wurtzite GaN [P63mc] / HSE06+D3(BJ) / calculated E_gap: 2.97 eV [experimental value: band gap 3.34 eV]
Ni6Si6Zr [P6/mmm] / LDA / calculated E_gap: 0.00 eV
LuNaS2 [R-3m], +4.5% axial strain in the [1-100] direction / HSE06@PBE / calculated E_gap: 3.39 eV
InS3Sb [C2/m] / HSE03 / calculated E_gap: 0.00 eV
Sc2NbVAl4Sb4 [C222], -0.8% biaxial strain in the (010) plane / PBE / calculated E_gap: 0.00 eV
AgSbS2 [R-3] / HSE06@PBE / calculated E_gap: 1.13 eV [experimental value: AgSbS2 (phase not stated): band gap 1.72 eV]
BeCd3S2Se2 [P3m1], +1% biaxial strain in the (11-20) plane, other dimensions held / PBEsol / calculated E_gap: 0.75 eV
wurtzite SiGe [P63mc] / GW (G0W0@PBE) / calculated E_gap: 0.88 eV [experimental value: Si0.5Ge0.5 (alloy, amorphous): optical gap 1.45 eV (film, hydrogenated a-Si,Ge:H, about 50 at.% Ge, glow discharge, Tauc plot)]
Cd7Te8Zn [P3m1] / GLLB-SC / calculated E_gap: 1.42 eV
SSe7Ta2W2 [P3m1] / HSE06 / calculated E_gap: 0.00 eV
cubic MoO3 / HSEsol (remark: doubtful: the step to a band edge, which was taken from another method's bands, may not hold here) / calculated E_gap: 0.75 eV [experimental value: MoO3 (orthorhombic alpha-MoO3, Pnma): band gap 3.2 eV]
Al2N3Sc [P3m1] / revPBE / calculated E_gap: 3.06 eV
B3InN2P2 [P3m1] / PBE+D3(BJ) / calculated E_gap: 0.00 eV
Bi2Ga2GeS7 [P-3m1] / HSE06 (remark: doubtful: the step to a band edge, which was taken from another method's bands, may not hold here) / calculated E_gap: 0.30 eV
TaNbRu6 [P4/mmm], +3.6% shear strain between [001] and [110] / r2SCAN / calculated E_gap: 0.00 eV
Y3BiO4Se2 [Amm2], +1% biaxial strain in the (010) plane, other dimensions held / r2SCAN (remark: doubtful: the k-points may have missed a band edge, or a crossing of bands) / calculated E_gap: 2.11 eV